## Ba2PbO4 (Pbam)
PET-OMAD-S (machine-learned potential) results
volume: 17.7 Å³ per atom
measured: Ba2PbO4 (I4/mmm): volume 17.44 Å³/atom (diffraction)

## MgCdTe2 (P3m1), at 2 GPa
GGA-PBEsol results
volume: 32.3 Å³ per atom

## cassiterite (SnO2), +1% uniaxial strain along [100]
GGA-PBEsol results
volume: 12.2 Å³ per atom
measured: unstrained SnO2 (P42/mnm): volume 11.91 Å³/atom (diffraction)

## Sc2TaNbO8 (P2), -2.4% uniaxial strain along [100]
GGA-PBEsol results
volume: 11.5 Å³ per atom

## SnSSe (P63mc), -1.5% biaxial strain in the (0001) plane
PBE+D3 results
volume: 24.8 Å³ per atom

## SrTiNi2Bi2 (R3m), +1.6% biaxial strain in the (0001) plane
MACE-MPA-0 (machine-learned potential) results
volume: 23.7 Å³ per atom

## hexagonal Na3Bi (P63/mmc)
r2SCAN meta-GGA results
volume: 30.7 Å³ per atom

## ordered Si0.5Sn0.5 (Cm)
revTPSS results
volume: 21.0 Å³ per atom

## CoHg5O6 (P3m1)
CHGNet 0.3.0 (machine-learned potential) results
remark: doubtful: it relaxed to a cell whose proportions differ from the given one's by over 8%
volume: 17.1 Å³ per atom

## YTaSe4 (P-4m2)
MACE-MPA-0 (machine-learned potential) results
remark: doubtful
volume: 23.8 Å³ per atom

## MnO2 (P42nm), -1.5% biaxial strain in the (001) plane
r2SCAN meta-GGA results
volume: 9.0 Å³ per atom
measured: unstrained MnO2 (P42/mnm): volume 9.25 Å³/atom (diffraction)

## Zn2NCl (R3m)
PBE+D3 results
volume: 16.9 Å³ per atom